DFT results

| crystal | symmetry | system | functional | remark | result | observed |
|---|---|---|---|---|---|---|
| orthorhombic Al3As2P | Imm2, orthorhombic | -1% [010] uniaxial strain | DFT (PBEsol) | - | atomic volume 22 Å^3/atom | - |
| MoCrSi2 | P21 | -0.8% biaxial strain in the (100) plane | r2SCAN meta-GGA | - | atomic volume 13 Å^3/atom | - |
| trigonal tin silicide (SnSi3) | P3m1, trigonal | at 6 gigapascals | rev-vdW-DF2 | - | theoretical band gap 0.0 eV | - |
| VTaC2 | R-3m | +3% biaxial strain in the (10-10) plane | DFT (PBE) | - | DOS within ~0.2 eV of E_F 0.453 states/eV per atom; avg. Fermi velocity v_F 4.442 10⁵ m/s; E(ε) − E(0) 33.46 meV/atom; mean in-plane stress σ_∥ (positive = tensile) 17.24 GPa | - |
| AgHfS2 | R3m | - | r2SCAN meta-GGA | - | atomic volume 19 Å^3/atom | - |
| Ga7AlSb8 | Pmm2 | -2.4% biaxial strain in the (001) plane, other dimensions held | DFT (PBEsol) | - | average nearest-neighbour interatomic distance 2.605 Å; minimum distance from Sb to its nearest neighbors 2.602 Å; first-shell Sb bond distance (max.) 2.623 Å | - |
| tetragonal GeNi3Pt3Si2 | I-4m2, tetragonal | under biaxial strain of +0.75% in the (001) plane | PET-OMat-S (machine-learned potential) | - | E(ε) − E(0) 0.820 meV/atom; mean in-plane stress σ_∥ (positive = tensile) 1.159 GPa | - |
| Sn2GeSiO8 | C2/m | - | DFT-LDA | - | theoretical direct gap E_g,dir 1.462 eV | - |
| monoclinic Na3O8P2V | C2/c, monoclinic | - | r2SCAN meta-GGA | - | highest spin moment of any atom 1.860 Bohr magnetons | - |
| orthorhombic GeSe4Ti | Cmmm, orthorhombic | - | SevenNet-0 (machine-learned potential) | - | frequency of the lowest Γ-point optical mode (negative values denote imaginary frequencies) -71.55 cm^-1 | - |
| orthorhombic GeO2 | Pccn, orthorhombic | - | DFT (PBEsol) | - | atomic volume 16 Å^3/atom | GeO2 (P42/mnm): volume 9.23 Å³/atom (diffraction) |
| monoclinic tin molybdenum telluride (SnMoTe4) | P21/m, monoclinic | at 1 gigapascals | DFT-LDA | - | DOS within ~0.4 eV of E_F 0.613 states/eV per atom | - |
| cubic intermetallic LuIn3 | Pm-3m, cubic | - | DFT (PBE) | - | atomic volume 25 Å^3/atom | volume 23.59 Å³/atom (diffraction) |
| hexagonal indium telluride (InTe) | P-6m2, hexagonal | - | r2SCAN+rVV10 | - | atomic volume 36 Å^3/atom | InTe (Fm-3m): volume 29.22 Å³/atom (diffraction) |
| monoclinic hafnium tantalum selenide (HfTaSe4) | C2/m, monoclinic | under biaxial strain of -1% in the (001) plane | PBE+D3(BJ) | - | theoretical band gap 0.0 eV | - |
| tetragonal magnesium zinc gallium nitride (Mg6Zn2GaN) | P4/mmm, tetragonal | - | PBE+D3 | doubtful: it includes the strain energy of another functional's geometry | formation energy 0.1 eV/atom | - |
| monoclinic Al3AsGaSb3 | Cm, monoclinic | under biaxial strain of -1% in the (100) plane | DFT (PBEsol) | - | atomic volume 27 Å^3/atom | - |
| trigonal BrNa2O8P | P3, trigonal | - | DFT (PBEsol) | - | atomic volume 27 Å^3/atom | - |
| tetragonal intermetallic Ru2Cu3Al5 | P4/mmm, tetragonal | - | SevenNet-l3i5 (machine-learned potential) | - | compression modulus 142 GPa | - |
| orthorhombic zirconium silicide (ZrSi2) | Fddd, orthorhombic | - | DFT (PBE) | - | compression modulus 131 GPa | - |
| tetragonal molybdenum titanium telluride (MoTiTe4) | P4/mmm, tetragonal | under biaxial strain of -1.5% in the (001) plane | DFT (PBEsol) | - | lattice parameter a 4.667 Å; lattice constant c 6.774 Å; density 7.362 g cm⁻³; average nearest-neighbour interatomic distance 2.868 Å; minimum distance from Ti to its nearest neighbors 2.906 Å; first-shell Ti bond distance (max.) 2.906 Å | - |
| monoclinic platinum phosphide (PtP2) | C2/c, monoclinic | - | DFT (PBEsol) | - | atomic volume 16 Å^3/atom | PtP2 (Pa-3): volume 15.40 Å³/atom (diffraction) |
| rhombohedral sodium tantalum niobium oxide (Na2TaNbO6) | R3, rhombohedral | under biaxial strain of -1% in the (0001) plane | SevenNet-l3i5 (machine-learned potential) | - | E(ε) − E(0) 2.282 meV/atom; mean in-plane stress σ_∥ (positive = tensile) -2.747 GPa | - |
| Mg6N2PSb | P4/mmm | - | DFT (PBEsol) | - | atomic volume 15 Å^3/atom | - |